Calculated properties

At the HSE06 hybrid DFT level, In6Te7 (space group P2_1/m, monoclinic) shows a calculated E_gap of 0.00 eV.
According to HSE06 hybrid DFT, Zn2CdSe3 (space group Cc, monoclinic) has a calculated E_gap of 2.07 eV.
According to DFT (PBEsol), L12 Ni3Ge (space group Pm-3m, cubic) has a bulk modulus of 219 GPa.
At the r2SCAN+U level, Mg7Ge(CO3)8 (space group R-3) (no spin) shows a calculated E_gap of 4.35 eV.
According to r2SCAN+rVV10, the (111) surface of P4O6 (space group I-43m) has a specific surface energy of 0.08 J/m².
At the HSE06 hybrid DFT level, BeCd3Se4 (space group P-43m, cubic) shows a calculated minimum direct energy gap of 2.07 eV, a calculated fundamental gap including spin–orbit effects of 1.94 eV, a density of 5.40 g/cm^3 and a formation energy with respect to competing phases of 46 meV per atom.
According to derived from HSE06, and from the study of doping limits (r2SCAN, against HSE06's band edges), pyrochlore Ce2La2O7 has an energy difference between the n-type and p-type doping limits of 1.58 eV.
According to r2SCAN+rVV10, Ag2HgSnTe2S2 (space group P1) has an E_f of -0.21 eV atom⁻¹.
According to r2SCAN meta-GGA, Y3MgN2 (space group P63/mmc) has a density of 4.50 g/cm^3, a cohesive energy of 5.22 eV atom⁻¹ and a total DOS at the Fermi energy of 0.383 per eV per atom.
At the r2SCAN meta-GGA level, Sc2CoSi2 (space group C2/m) (remark: the magnetic order is undecided) shows a maximum local moment m_max of 0.70 μ_B, a magnetisation μ0M of 0.06 T, a spin polarization ratio at the Fermi energy (absolute value) of 36 % and a magnetic energy difference ΔE = E_other − EFM (lowest-energy other order) of -2 meV per magnetic atom.
At the r2SCAN meta-GGA level, NiLaP (space group P6_3/mmc, hexagonal) shows a rigidity modulus of 47 GPa and a Young's modulus (Y) of 125 GPa.
According to r2SCAN meta-GGA, SnAlTi6 (space group P-6m2, hexagonal) has an elongation of the equilibrium crystal shape of 1.04, a particle flatness (Wulff model) of 1, an area-averaged γ of the equilibrium crystal shape (ECS) of 1.93 J/m², a nanoparticle formation energy (size 5 nm) of -0.036 eV atom⁻¹ and a Wadell sphericity of the Wulff polyhedron of 0.95.
At the r2SCAN+rVV10 level, CuSr2O2Cl (space group R-3m, rhombohedral) shows a cell volume per atom of 20.9 A^3/atom. Experiment gives CuSr2O2Cl (P3121) a volume of 21.34 Å³/atom (diffraction).
According to HSE06 hybrid DFT, MgKAs (space group P4/nmm, tetragonal) has a calculated minimum direct energy gap of 2.00 eV and a calculated fundamental gap including spin–orbit effects of 1.86 eV.
According to r2SCAN meta-GGA, Sc2O (space group P-3m1, trigonal) has a rigidity modulus of 75 GPa and a Young's modulus (Y) of 184 GPa.
According to r2SCAN meta-GGA, a (10-1) slab of ordered Mg1.5Zn0.5Au3 (space group P2_1/m, monoclinic) has a specific surface energy of 0.90 J/m².
At the HSE06 hybrid DFT level, LiGeTe2 (space group P-1, triclinic) shows a calculated minimum direct energy gap of 1.24 eV.
At the r2SCAN meta-GGA level, Al6C3N2 (space group R-3m, rhombohedral) shows an E_f of -0.63 eV atom⁻¹.
According to DFT (PBEsol), WMgSrBaO6 (space group F-43m, cubic) has a net magnetic moment μ of 0.00 Bohr magnetons per atom.
At the r2SCAN meta-GGA level, Co7Y2B3 (space group P6/mmm, hexagonal) shows an E_f of -0.31 eV atom⁻¹.
At the r2SCAN+rVV10 level, the (201) surface of BaCuSb2 (space group P4/nmm) shows an E_vac − EF of 4.01 eV.
At the r2SCAN meta-GGA level, a (10-1) slab of TaHoCa2O6 (space group P2_1/c, monoclinic) (remark: with the H2O split) shows a ΔE_ads(H2O) at a metal/metalloid cation site of -2.09 eV and an adsorption energy difference (CO minus H2O) at a metal or metalloid cation site of 1.71 eV.
According to HSE06 with spin-orbit coupling where it matters, over all directions, double perovskite TaInCa2O6 has a CBM effective mass of 0.82 m₀.
At the r2SCAN meta-GGA level, Al2FeHf6 (space group P-62m, hexagonal) shows a rigidity modulus of 65 GPa and a Young's modulus (Y) of 164 GPa.
At the r2SCAN meta-GGA level, FeV (space group Pm-3m, cubic) (element: Fe) shows a ⁵⁷Fe ΔδIS (max − min over sites) of 0.00 mm/s and a line separation of the ⁵⁷Fe quadrupole doublet of 0.00 mm/s.
At the r2SCAN+rVV10 level, the (001) surface of Zr24P8H (space group P2) shows a specific surface energy of 2.13 J/m².
According to r2SCAN+rVV10, HfSbTe (space group Immm) has a lowest antisite pair formation energy of 0.74 eV.
According to r2SCAN meta-GGA, CaGeN (space group R-3m) has an E_f of -0.73 eV atom⁻¹.
According to r2SCAN+rVV10, N6S5 (space group C2/c, monoclinic) has a density of 2.40 g/cm^3, a formation energy with respect to competing phases of 663 meV per atom and a cohesive energy of 3.38 eV atom⁻¹.
According to r2SCAN meta-GGA, InDy2Se (space group P6_3/mmc, hexagonal) (remark: 4f moments left out) has a net magnetic moment μ of 0.00 Bohr magnetons per atom.
At the r2SCAN meta-GGA level, a (112) slab of Al2CoFe (space group P4/mmm, tetragonal) shows an E_vac − EF of 4.28 eV.
According to r2SCAN meta-GGA, Nb2NiBa3O9 (space group P-3m1, trigonal) has an E_f of -2.96 eV atom⁻¹.